Calculated properties

compound	space group	method	result	measured
BaSr2Zn	P4mm, no. 99	PBEsol	elastic constant C33 26.45 GPa; elastic constant C44 12.11 GPa; Drude plasma energy (mean over directions) 2.837 eV; Drude plasma energy (in the basal plane) 2.824 eV; Drude plasma energy (along c) 2.863 eV; resistivity times mean free path, ρλ (mean over directions) 22.80 10⁻¹⁶ Ω m²	-
Ca3PN3	P4/mmm	HSEsol	elastic constant C33 191.8 GPa; elastic constant C44 68.08 GPa; Poisson's ratio (Hill average) 0.198; longitudinal speed of sound in a polycrystal 7.324 km/s; transverse speed of sound in a polycrystal 4.492 km/s; elastic Debye temperature 598.7 K	-
InGaAlN3	P3m1	PBEsol	elastic constant C33 360.4 GPa; elastic constant C44 66.85 GPa; Poisson's ratio (Hill average) 0.289; Vickers hardness (empirical estimate) 12.44 GPa; longitudinal speed of sound in a polycrystal 7.002 km/s; transverse speed of sound in a polycrystal 3.811 km/s	-
LaZnSi	P6_3/mmc, no. 194	HSE06	elastic constant C33 123.3 GPa; elastic constant C44 63.85 GPa; Poisson's ratio (Hill average) 0.186; longitudinal speed of sound in a polycrystal 5.362 km/s; transverse speed of sound in a polycrystal 3.329 km/s; elastic Debye temperature 386.6 K	-
In2Al2PBi3	R3m, no. 160	PBEsol	elastic constant C33 83.62 GPa; elastic constant C44 16.15 GPa; Poisson's ratio (Hill average) 0.321; longitudinal speed of sound in a polycrystal 3.294 km/s; transverse speed of sound in a polycrystal 1.693 km/s; elastic Debye temperature 178.7 K	-
Ag2NiAl3	P4/mmm, no. 123	HSE12s	elastic constant C33 112.8 GPa; elastic constant C44 34.63 GPa; Poisson's ratio (Hill average) 0.327; longitudinal speed of sound in a polycrystal 4.870 km/s; transverse speed of sound in a polycrystal 2.467 km/s; elastic Debye temperature 334.6 K	-
SrPdP	P6_3/mmc, no. 194	PBEsol	elastic constant C33 106.0 GPa; elastic constant C44 33.32 GPa; Drude plasma energy (mean over directions) 4.792 eV; Drude plasma energy (in the basal plane) 5.814 eV; resistivity times mean free path, ρλ (mean over directions) 15.72 10⁻¹⁶ Ω m²; resistivity times mean free path, ρλ (in the basal plane) 11.12 10⁻¹⁶ Ω m²	-
BaMgF2	R-3m	LDA	elastic constant C33 70.38 GPa; elastic constant C44 20.94 GPa; Poisson's ratio (Hill average) 0.348; longitudinal speed of sound in a polycrystal 4.521 km/s; transverse speed of sound in a polycrystal 2.181 km/s; elastic Debye temperature 259.1 K	-
RhB	P63/mmc	r2SCAN	elastic constant C33 324.4 GPa; elastic constant C44 162.3 GPa; Poisson's ratio (Hill average) 0.328; longitudinal speed of sound in a polycrystal 6.916 km/s; transverse speed of sound in a polycrystal 3.497 km/s; elastic Debye temperature 539.5 K	-
ZrHfNbN3	P3m1, no. 156	PBEsol	elastic constant C33 451.7 GPa; elastic constant C44 220.9 GPa; Poisson's ratio (Hill average) 0.259; longitudinal speed of sound in a polycrystal 7.183 km/s; transverse speed of sound in a polycrystal 4.096 km/s; elastic Debye temperature 605.3 K	-
CoAl	R-3m, no. 166	r2SCAN	elastic constant C33 419.2 GPa; elastic constant C44 129.3 GPa; Poisson's ratio (Hill average) 0.215; longitudinal speed of sound in a polycrystal 7.806 km/s; transverse speed of sound in a polycrystal 4.706 km/s; elastic Debye temperature 691.9 K	CoAl (Pm-3m): Debye temperature = 630 K (calorimetric, adiabatic low-temperature calorimetry)
Hf2AsP	R3m, no. 160	PBEsol	elastic constant C33 245.7 GPa; elastic constant C44 125.7 GPa; Poisson's ratio (Hill average) 0.255; longitudinal speed of sound in a polycrystal 4.968 km/s; transverse speed of sound in a polycrystal 2.851 km/s; elastic Debye temperature 357.7 K	-